| Compound | Space group | Case | Theory | Result | observed |
|---|---|---|---|---|---|
| FePt2Ni | P4/mmm | W substituting for Ni, 1 in 8 | r2SCAN | a-axis lattice constant 3.848 Å; c 3.693 Å; average distance from the dopant site to its 12 nearest neighbors 2.708 Å; ΔV<sub>atom</sub>/V<sub>atom</sub> 1.070 % | - |
| Hf<sub>3</sub>Ru<sub>4</sub>Fe | #123 | - | r2SCAN | a-axis lattice constant 3.194 Å; c 12.54 Å | - |
| KGdPdO3 | C2/m | - | PBEsol | a-axis lattice constant 12.93 Å; unit-cell edge length b 3.879 Å; c 7.320 Å | a = 13.021, b = 3.91, c = 7.321 Å (294 K, X-ray diffraction, on the paper's own axes) |
| wurtzite ZnS | P63mc | Bi substituting for Zn, 1 in 18 | r2SCAN | a-axis lattice constant 3.826 Å; c 6.375 Å; average distance from the dopant site to its 4 nearest neighbors 2.758 Å; ΔV<sub>atom</sub>/V<sub>atom</sub> 3.144 % | - |
| 1T-titanium diselenide | #164 | Ge substitutional on Ti (Ge<sub>Ti</sub>), site fraction 1/9 | r2SCAN+rVV10 | a-axis lattice constant 3.567 Å; c 6.042 Å; average distance from the dopant site to its 6 nearest neighbors 2.563 Å; ΔV<sub>atom</sub>/V<sub>atom</sub> 0.674 % | - |
| CaMoO3 | Pnma | Sb substituting for Ca, 25% Sb | r2SCAN | a-axis lattice constant 5.757 Å; unit-cell edge length b 7.721 Å; c 5.352 Å; average distance from the dopant site to its 8 nearest neighbors 2.573 Å; ΔV<sub>atom</sub>/V<sub>atom</sub> 1.377 % | - |
| TaNb<sub>2</sub>MoS<sub>8</sub> | #1 | Fe substitutional on Nb (Fe<sub>Nb</sub>) (site 2 of 2), site fraction 1/4 | rVV10 | a-axis lattice constant 3.292 Å; unit-cell edge length b 5.748 Å; c 12.68 Å; average distance from the dopant site to its 6 nearest neighbors 2.362 Å; ΔV<sub>atom</sub>/V<sub>atom</sub> -2.402 % | - |
| niobium tetratelluride | #15 | - | PBEsol | a-axis lattice constant 9.181 Å; unit-cell edge length b 9.202 Å; c 6.781 Å | - |
| MgZn<sub>5</sub>O<sub>6</sub> | #12 | - | HSE06 | a-axis lattice constant 13.13 Å; unit-cell edge length b 3.017 Å; c 6.028 Å | - |
| Y<sub>2</sub>Pt<sub>4</sub>Ga<sub>3</sub>Si | #115 | As substitutional on Si (As<sub>Si</sub>), site fraction 1/4 | r2SCAN | a-axis lattice constant 4.157 Å; c 10.46 Å; average distance from the dopant site to its 4 nearest neighbors 2.535 Å; ΔV<sub>atom</sub>/V<sub>atom</sub> 0.478 % | - |
| BeZn3Se4 | P-43m | Sb substituting for Se, 1 in 16 | r2SCAN | a-axis lattice constant 5.568 Å; average distance from the dopant site to its 4 nearest neighbors 2.516 Å; ΔV<sub>atom</sub>/V<sub>atom</sub> 1.544 % | - |
| Ti<sub>5</sub>Ge<sub>3</sub> | #193 | Ni substitutional on Ge (Ni<sub>Ge</sub>), site fraction 1/12 | r2SCAN | a-axis lattice constant 7.523 Å; c 5.199 Å; average distance from the dopant site to its 11 nearest neighbors 2.708 Å; ΔV<sub>atom</sub>/V<sub>atom</sub> -0.687 % | - |
| Ge<sub>7</sub>SSe<sub>3</sub>Te<sub>3</sub> | #8 | Sb substitutional on Ge (Sb<sub>Ge</sub>) (site 2 of 7), site fraction 1/28 | r2SCAN | a-axis lattice constant 7.755 Å; unit-cell edge length b 4.047 Å; c 23.12 Å; average distance from the dopant site to its 6 nearest neighbors 3.068 Å; ΔV<sub>atom</sub>/V<sub>atom</sub> 0.897 % | - |
| Cd<sub>3</sub>HgS<sub>2</sub>Se<sub>2</sub> | #160 | - | HSE06 | a-axis lattice constant 4.259 Å; c 41.75 Å; ρ 5.774 g/cc; average nearest-neighbor distance ⟨d<sub>NN</sub>⟩ 2.590 Å; smallest interatomic separation 2.548 Å | - |
| RhPtGe | #216 | Co substitutional on Rh (Co<sub>Rh</sub>), site fraction 1/8 | r2SCAN | a-axis lattice constant 5.737 Å; average distance from the dopant site to its 4 nearest neighbors 2.457 Å; ΔV<sub>atom</sub>/V<sub>atom</sub> -0.837 % | - |
| LiMgH<sub>3</sub> | #148 | Cd substitutional on Li (Cd<sub>Li</sub>), site fraction 1/8 | r2SCAN | a-axis lattice constant 5.035 Å; c 13.45 Å; average distance from the dopant site to its 6 nearest neighbors 2.239 Å; ΔV<sub>atom</sub>/V<sub>atom</sub> 3.663 % | - |
| BaAg<sub>2</sub>SiSTe<sub>3</sub> | #8 | Ge substitutional on Si (Ge<sub>Si</sub>), site fraction 1/4 | r2SCAN | a-axis lattice constant 9.169 Å; unit-cell edge length b 10.43 Å; c 6.679 Å; mean nearest-neighbor distance d<sub>NN</sub> of the dopant site 2.218 Å; ΔV<sub>atom</sub>/V<sub>atom</sub> 0.548 % | - |
| Al<sub>4</sub>PAsSb<sub>2</sub> | #38 | - | r2SCAN | a-axis lattice constant 4.153 Å; unit-cell edge length b 8.303 Å; c 11.77 Å; ρ 3.742 g/cc; average nearest-neighbor distance ⟨d<sub>NN</sub>⟩ 2.493 Å; mean nearest-neighbour (NN) distance of aluminum for a coordination number of 4 2.547 Å | - |
| AgP<sub>2</sub>F<sub>12</sub> | #2 | - | r2SCAN+D3(BJ) | a-axis lattice constant 4.995 Å; unit-cell edge length b 5.051 Å; c 8.160 Å; ρ 3.630 g/cc; average nearest-neighbor distance ⟨d<sub>NN</sub>⟩ 1.650 Å; average interlayer distance d 7.857 Å | - |
| Ti<sub>3</sub>Nb<sub>3</sub>Al<sub>10</sub> | #65 | Hf substitutional on Nb (Hf<sub>Nb</sub>) (next to 12 Al), site fraction 1/6 | r2SCAN | a-axis lattice constant 7.850 Å; unit-cell edge length b 16.69 Å; c 3.928 Å; average distance from the dopant site to its 12 nearest neighbors 2.870 Å; ΔV<sub>atom</sub>/V<sub>atom</sub> 0.858 % | - |
| Sr2Rh5Zn5 | Pmmm | Eu substituting for Sr (next to 12 Rh and 6 Zn), 1 in 4 | PBEsol | a-axis lattice constant 4.015 Å; unit-cell edge length b 5.520 Å; c 9.171 Å; average distance from the dopant site to its 18 nearest neighbors 3.272 Å; ΔV<sub>atom</sub>/V<sub>atom</sub> -0.551 % | - |
| fcc Ir | Fm-3m | Co substituting for Ir, 6.25% Co | PBEsol | a-axis lattice constant 3.813 Å; average distance from the dopant site to its 12 nearest neighbors 2.682 Å; ΔV<sub>atom</sub>/V<sub>atom</sub> -1.381 % | - |
| Nb6CS7 | Pm | far pair | r2SCAN | a-axis lattice constant 9.456 Å; unit-cell edge length b 6.821 Å; c 9.638 Å; closest separation of the C atom pair 4.362 Å | - |
| ZrTi<sub>2</sub>Te<sub>4</sub> | #12 | - | r2SCAN | a-axis lattice constant 14.74 Å; unit-cell edge length b 3.888 Å; c 7.179 Å; ρ 6.431 g/cc; average nearest-neighbor distance ⟨d<sub>NN</sub>⟩ 2.803 Å; lattice parameter β (conventional cell) 119.0 ° | - |